r²SCAN+rVV10 predicts that the reaction Ru(tmm)(CO)3 → Ru(tmm)(CO)2* + CO* (Ru(tmm)(CO)3 = tricarbonyl(trimethylenemethane)ruthenium) at a full inhibitor layer of iodoethane (bound by EtI → C2H4* + I* + ½ H2; 2.5 per nm²), less one molecule per cell, on clean Ru(0001) surface (in-plane cell area 1.57 nm²) (remark: not checked against measurements; from a constrained structure, not a true saddle; the inhibitors move aside, over an unknown barrier) has a transition-state energy referenced to the reactants at infinite separation of -3.11 eV, an energy barrier with respect to the adsorbed state of 0.36 eV and an ETS(inhibited) − ETS(uninhibited), each at its best site of 0.83 eV. r²SCAN+rVV10 predicts that the band of the symmetric C-H stretch of CH3 bonded to Si (2 modes per cell) at the reacting site after the step N-H* + SiMe2(NMe2)2 → N-SiMe2(NMe2)* + HNMe2 on β-phase Si3N4 (0001) surface with areal densities of 6.0 NH2/nm² and 6.0 NH/nm² (1.5 nm² per periodic cell) (remark: not checked against measurements; the product may have lower forms) has an infrared intensity per cell for polarization perpendicular to the surface of 5.0 km/mol. RPBE on rescaled r²SCAN geometries predicts that a free-standing 0.75 nm thick (110) film of cobalt disilicide in Fm-3m, no. 225 (slab of 4 atomic layers, ordered Cl adlayer (5 atoms/nm²) on the top surface, 300 K, transport along [1-10]) (remark: not checked against measurements) has a ballistic Landauer conductance per unit width at μ − EF = -0.2 eV of 4.82 G₀/nm, a ballistic Landauer conductance per unit width at μ − EF = -0.1 eV of 5.16 G₀/nm, a ballistic Landauer conductance per unit width at μ − EF = +0.1 eV of 4.83 G₀/nm and a ballistic Landauer conductance per unit width at μ − EF = +0.2 eV of 4.76 G₀/nm. rev-vdW-DF2 predicts that Ir(CH2CHCHCH2)(a) → Ir(a) + CH2CHCHCH2(a) on the (211) face of iridium (remark: the barrier may be too low, as DFT didn't follow the whole path; the saddle is mainly another motion than the bond's breaking) has an Ir-C bond length in the transition state (breaking bond) of 3.66 Å, a magnitude of the imaginary frequency at the transition state in the rigid-slab approximation of 81 cm⁻¹, a total net Bader charge of the adsorbed species in the TS geometry of -0.19 e and a change in forward activation energy on including zero-point energy of 0.01 eV. PBE0-D3(BJ)//ωB97X-D3(BJ) predicts that the insertion TiCl4(g) + SiCl2(g) → Ti(SiCl3)Cl3(g) (remark: the same calculation in ωB97M-V missed its lab check on activation energies; a lower saddle may exist) has an enthalpy barrier at 298 K with respect to the free reactants on the singlet potential energy surface of -13.3 kJ/mol. r²SCAN+rVV10 predicts that the reaction SiHCl(g) → SiHCl* (addition to dangling bonds; the Si atom bridges the two sites) at the two atoms of one dimer (bare Si and bare Si) on otherwise chlorine-covered, 2×1-reconstructed (001) surface of silicon (A_cell = 2.36 nm²) has a change in the cell's outward dipole (with the products adsorbed, from the surface before the step) of 0.09 e Å. PBEsol on rescaled r²SCAN geometries gives the C interstitial (C_i) in ruthenium monoaluminide in Pm-3m, no. 221 (most favorable position, C surrounded by 2 Al and 4 Ru atoms, supplied by CH4 decomposition with H2 evolution) (remark: not checked against measurements) a dissolution energy neglecting zero-point vibrations of 2.51 eV and an energy of solution corrected for zero-point vibrations using r2SCAN frequencies of 1.98 eV. a collision-limit estimate on ωB97M-V//PBE0-D3(BJ) gives the gas-phase reaction Al(OEt)3 → Al(OEt)2 + OEt (remark: not checked against measurements) an upper limit of log10 k∞ (k∞ in s⁻¹) at 200 °C of -32.3, an upper limit of log10 k∞ (k∞ in s⁻¹) at 300 °C of -23.0 and an upper limit of log10 k∞ (k∞ in s⁻¹) at 400 °C of -16.4. scalar-relativistic PBE0 predicts that the Cu–Re pair (neutral atoms, isolated) (lowest state found, E(AB) − E(A) − E(B)) (remark: not checked against measurements; lacks spin-orbit coupling, which matters here) has a pair potential V(r) at r = 1 Å of 149.5 eV, a pair potential V(r) at r = 1.1 Å of 91.81 eV, a pair potential V(r) at r = 1.2 Å of 57.17 eV, a pair potential V(r) at r = 1.3 Å of 36.00 eV, a pair potential V(r) at r = 1.4 Å of 22.81 eV and a pair potential V(r) at r = 1.5 Å of 14.49 eV. PBEsol ΔSCF on r²SCAN+rVV10 geometries gives a C atom (bonded to 3 H and C; one of 2 alike) of intact adsorbed iPrOH on clean Rh(111) surface (coverage 1.01 × 10¹⁴ cm⁻²) (remark: not checked against measurements) a core-level C 1s binding-energy shift (relative to C bonded to 3 H and C in gaseous iPrOH, after adding the adsorbate-free surface's work function) of -0.92 eV. DD-r²SCAN gives the O vacancy (V_O) in monoclinic zirconium oxide (lowest-energy configuration for each charge state) (remark: the supercell may bias an open shell's anisotropy; not checked against measurements) a biaxial strain coefficient of the formation energy ((001) plane, tensile strain positive) in charge state +1, Fermi energy at the valence-band maximum of 46 meV/% and a strain sensitivity of the charged-state formation energy at the VBM, q = +1, uniaxial tensile stress along [100], signed per unit tensile strain of 35 meV/%. ωB97M-V//ωB97X-D3(BJ) gives the gas-phase dissociation SiHFI2 → SiFI2 + H (remark: not checked against measurements) a bond dissociation energy (BDE) at 0 K of 3.74 eV. r²SCAN+rVV10//rev-vdW-DF2 predicts that the reaction Ni(tmeda)Cl2* + BH2* → Ni(tmeda)Cl* + BH2Cl* on Ni(111) (tmeda: tetramethylethylenediamine) (remark: this method puts whole depositions too far uphill) has a reaction energy for separately adsorbed reactants and products of -0.73 eV. Experimentally, NiO (Fm-3m) has a volume of 9.08 Å³/atom (diffraction). rev-vdW-DF2 predicts that nickel monoxide in R-3m, no. 166 (remark: open d shells are described poorly without a U) has a V/N of 9.0 Å³ per atom. transition-state theory on ωB97M-V//r²SCAN+rVV10 gives the reaction O-[C3H9Si]* + Ru(EtCp)2 → O-Ru(EtCp)* + [C3H9Si]EtCp (Ru(EtCp)2 = bis(ethylcyclopentadienyl)ruthenium) at a full inhibitor layer of (dimethylamino)trimethylsilane (bound by SiMe3(NMe2) + H* → SiC3H9* + C2H7N; 3.9 per nm²) on a-Ta2O5 with an OH site density of 4.7 sites/nm² (lateral cell area 1.27 nm², under 10 Pa of gas) (remark: not checked against measurements; from a constrained structure, not a true saddle; one patch of a glass that a learned potential made; the slab has a lower form; with estimated vibrations) a decadic logarithm of the reaction probability per incident molecule at 250 °C of -62.3. ωB97M-V//ωB97X-D3(BJ) predicts that the gas-phase protolysis Ru(CH3)Cp(CO)2 + CH3OH → Ru(CH3O)Cp(CO)2 + CH4 (remark: this method missed its lab check on transition metals' reaction enthalpies) has a H(products) − H(reactants) at 298 K of 5.7 kJ/mol, a Gibbs free energy of reaction at 100 °C and 1 bar of 16.3 kJ/mol, a Gibbs free energy of reaction at 200 °C and 1 bar of 19.5 kJ/mol, a Gibbs free energy of reaction at 300 °C and 1 bar of 22.8 kJ/mol and a Gibbs free energy of reaction at 400 °C and 1 bar of 26.2 kJ/mol. DFT (LDA) predicts that Te-doped rutile TiO2 (3 Te replacing Ti in 8 formula units) (one quasi-random cell, stress-free, space group C2, the ideal rutile cell's axes a ≤ b, single domain at 0 K and fixed strain) (remark: the same calculation in r2SCAN+rVV10 missed its lab check; the cell is polar, so this may be a frozen ferroelectric's response; undoped rutile TiO2 comes out much too soft) has an average static permittivity ⟨εs⟩ of 63.8, a static dielectric constant along a of 42.1, a b-axis static k value of 42.1 and a static permittivity εc of 107. r²SCAN+rVV10 predicts that the ligand transfer F* + Al(C2H5)3 → C2H5* + AlF(C2H5)2, which hands C2H5 to a top Ga atom (originally bonded to 3 F and 2 O) on fluorine-passivated β-Ga2O3(010) with 11.6 fluorine atoms per nm² (1.37 nm² slab cell) (remark: this method missed its lab check on barriers; the saddle may be that of another motion; the surface is metastable, as it has a lower form) has an energy of the TS referenced to the separated reactants of -2.48 eV, an Ea,rev (from the adsorbed products) of 0.69 eV and an overall barrier height with desorption, max(Ej − Ei) for state j after state i of 1.95 eV. scalar-relativistic LDA gives an isolated pair of neutral I and Tl atoms (lowest electronic state found, classical scattering by the repulsive part of the potential, by centre-of-mass energy) (remark: not checked against measurements) a σm at 100 eV of 6.02 Å², a σm at 300 eV of 3.98 Å², a σm at 1000 eV of 2.33 Å² and a σm at 3000 eV of 1.30 Å². r²SCAN molecular dynamics gives the recoil ejection of Ti from the surface of initially bare TiN(100), then modified (N replaced by O: 8.4 per nm²) (kick along the outward normal to the Ti atom, which has 2 Ti-N and 3 Ti-O bonds to the surface and lies 0.36 Å below the highest atom, 0.71 nm² cell at 0 K, one trajectory after a recoil of 6.922 eV) a sphere-integrated magnetic moment on the Ti after 111.95 fs of 2.44 μB and a sphere-integrated magnetic moment on the Ti after 142.83 fs of 2.49 μB. ωB97X-D3(BJ) predicts that gaseous SiEtF3⁻ (doublet, anion of: ethyltrifluorosilane) (remark: the ion is at best metastable) has a largest ∠F–Si–F of 163 degrees. ωB97X-D3(BJ) predicts that the product complex of the gas-phase ligand exchange SiHCl3 + Al(N(CH3)2)3 → SiHCl2N(CH3)2 + Al(N(CH3)2)2Cl (S = 0) has an entropy difference ΔS vs. free reactants (298 K, 1 bar) of -206.6 J/(mol K), an additional inter-reactant Si–N bond distance of 2.05 Å, a MBO(Si–N) for the additional bond between reactants 1 and 2 of 0.60 and a q_Hirshfeld (first reactant fragment) of -0.29 e. ωB97M-V//ωB97X-D3(BJ) predicts that the gas-phase dissociative ionization e⁻ + GaCl3(NMe3) → GaCl3 + NMe3⁺ + 2 e⁻ (remark: not checked against measurements) has a reaction threshold energy from thermochemistry at 0 K of 9.39 eV. PBE0-D3(BJ)/SMD//B3LYP-D4 predicts that the aqueous cleavage of the Si-O bond of SiF3-OSiH3 (a cluster model of SiO2) by F⁻ (3 further explicit waters, etchant at 1 mol/L, associative path) (remark: this method missed its lab check) has a ΔG of the reactant complex vs. separated reactants (25 °C) of 50.8 kJ/mol, a free-energy difference at 25 °C (first intermediate, an adduct, minus separated reactants) of -24.2 kJ/mol, a G(TS2) − ΣG(isolated reactants) for the Si–O bond-forming step at 25 °C of -3.4 kJ/mol, a second-intermediate free energy referenced to the free reactants (adduct, 25 °C) of -18.3 kJ/mol, a ΔG‡ of TS3 (step with 3 H transfers) with respect to the separated reactants at 25 °C of 12.8 kJ/mol and an Int3 adduct free energy vs. free reactants (25 °C) of 2.6 kJ/mol.